Calculated properties

Measurements on PbTe (Fm-3m) find a C44 of 13.43 GPa (single crystal, 303.2 K). Calculations on rock-salt lead monotelluride with hybrid DFT (HSE06) yield an elastic stiffness constant C$_{33}$ of 116 GPa, an elastic stiffness constant C$_{44}$ of 15.8 GPa and an elastic stiffness constant C$_{66}$ of 15.8 GPa.

In the lab, MoSe2 (P63/mmc) shows a bulk modulus of 45.7 GPa. With optB86b-vdW, Reuss's bound, as under hydrostatic pressure, we obtain for 2H-MoSe2 in P63/mmc a bulk modulus B$_{0}$ of 38 GPa.

Measurements on CoCO3 (R-3c) find a bulk modulus of 125 GPa (calcite structure, powder, 300 K, high-pressure energy-dispersive XRD). Calculations on calcite-type cobaltous carbonate with BLYP, Reuss's bound, as under hydrostatic pressure yield a bulk modulus B$_{0}$ of 103 GPa.

Calculations on LuFe2O4 in R-3m with AM05 yield a longitudinal acoustic velocity (v$_{L}$) of 5.77 km s⁻¹, a shear wave velocity of 2.83 km s⁻¹ and a Θ$_{D}$ of 415 K.